GGA-PBE predicts that the (010) surface of Fe2 H2 Ti1 Zr1 (Amm2) (6.0 Å thick) (remark: doubtful) has a maximum local spin moment of 1.994 Bohr magnetons.
As measured, Mn5 O8 (C2/m) has an ordered moment of 2.4 μB (for Mn, 9 K, neutron powder diffraction). r2SCAN+rVV10 gives Mn5 O8 (C2/m) a maximum local spin moment of 3.773 Bohr magnetons.